First-principles data

Ce-Pr compound Ce3Pr in Pm-3m by r2SCAN meta-GGA -> density 7.18 g/cm³, energy above competing phases 97 meV/atom, states at Fermi level 2.27 per eV per atom
CeHSe in I41md by DFT (PBEsol) -> energy to lift an f electron into the empty bands, in the Hubbard-I limit 2.8 eV
IrWO5 (iridium tungsten oxide) in P21 by r2SCAN+rVV10 (remark: the magnetic order is undecided) -> largest atomic moment 0.27 μB, magnetisation 0.06 T, size of the spin polarisation at Fermi level 41 %, lead of parallel spins over the best other order 0.2 meV per magnetic atom
CuFeSc2O5 (copper iron scandium oxide) in P-6m2 by HSE06 hybrid DFT -> computed least direct gap 2.09 eV, density 4.45 g/cm³, energy above competing phases 16 meV/atom
MnO (manganese oxide) in P42/mnm by r2SCAN+U -> shear modulus 20 GPa, Young's modulus 57 GPa; vs experiment: MnO (Fm-3m): shear modulus = 67.6 GPa (350 K), Young's modulus = 176 GPa (polycrystal, 298 K)
NbAuSn2 in P1 by r2SCAN meta-GGA -> volume 23.1 Å³ per atom
LaV3Sb4 in Cm, double counting: fixed, bands: pbesol, kelvin: 600 by PBEsol+DMFT at 600 K with a fixed double counting -> magnetic ions' share of the states at the poorer edge of the gap by DMFT, taken as 0 if there is no gap or a wide band sets it 0.00 %
Ba(O2)F in Cmme by r2SCAN meta-GGA -> volume 16.0 Å³ per atom
AuInMoS4 (gold indium molybdenum sulfide) in P1 by r2SCAN+rVV10 -> density 5.98 g/cm³, energy above competing phases 65 meV/atom, cohesive energy 4.19 eV/atom
LiHg2GaS4 in I-4, (102) surface by r2SCAN+rVV10 -> surface energy 0.52 J/m²
chalcopyrite MgSiSb2 by HSEsol -> computed band gap 1.37 eV
Tl2BeSnTe4 (thallium beryllium tin telluride) in I-42m by r2SCAN+rVV10 -> bulk modulus 29 GPa
Zn3Au10F8 (zinc gold fluoride) in P2/m, no spin by r2SCAN meta-GGA -> volume 14.6 Å³ per atom
orthorhombic IrSi by the learned potential PET-MAD (at r2SCAN's structures) -> formation energy by a learned potential -0.731 eV per atom, height above the mixture of other formulas by a learned potential -44 meV per atom, pressure by a learned potential at DFT's cell 0.1 GPa; vs experiment: formation enthalpy = -127.6 kJ/mol, or -0.6612 eV/atom (powder, high-temperature mixing calorimetry)
Sc-Co-Rh-Sn compound ScCoRhSn in F-43m, double counting: fixed, bands: r2scan, kelvin: 600 by r2SCAN+DMFT at 600 K with a fixed double counting, paramagnetic -> paramagnet's gap by DMFT 0.0 eV, paramagnet's largest lasting local moment along one axis by DMFT 0.78 μB, largest instantaneous local moment along one axis by DMFT 1.50 μB
Na2Ru2Ge2B in I4/mmm by r2SCAN meta-GGA -> formation energy -0.20 eV per atom
PrCd3O5 (praseodymium cadmium oxide) in P-6m2 by r2SCAN meta-GGA (remark: 4f moments left out; the magnetic order is undecided) -> magnetic moment 0.11 μB per atom
Co-Ir-Ga compound Co5Ir2Ga in Cmmm by r2SCAN meta-GGA -> magnetic moment 1.37 μB per atom
BeB2O4 in P21/m by r2SCAN meta-GGA -> density 3.15 g/cm³, energy above competing phases 33 meV/atom, cohesive energy 6.61 eV/atom
Co2PtGe (cobalt platinum germanide) in I-4m2 by r2SCAN meta-GGA -> density 12.69 g/cm³, energy above competing phases 173 meV/atom, cohesive energy 4.82 eV/atom, states at Fermi level 0.67 per eV per atom
Sc3MoO6 in Ia-3 by r2SCAN+U -> density 4.52 g/cm³, energy above competing phases -12 meV/atom
MnO3 (manganese oxide) in Pm-3m, double counting: fixed, bands: pbesol, kelvin: 600 by PBEsol+DMFT at 600 K with a fixed double counting -> magnetic ions' share of the states at the poorer edge of the gap by DMFT, taken as 0 if there is no gap or a wide band sets it 0.00 %, mean lasting moment of the Mn atoms by DMFT 0.38 μB
Mo9O26Cl2 in Cm by r2SCAN+rVV10 -> magnetic moment 0.00 μB per atom
Au5SbS4 in Cc by r2SCAN+rVV10 -> volume 22.7 Å³ per atom